crystal  symmetry  case  method  remark  ω$_{max}$(Γ) [cm-1]  measured
tetragonal copper(II) selenide  P4/nmm, #129  under biaxial strain of +2.4% in the (001) plane  DFT (LDA)  without LO-TO splitting  241  unstrained CuSe (hexagonal CuSe, P63/mmc): highest zone-centre phonon 262 cm⁻¹ (powder, micro-Raman spectroscopy)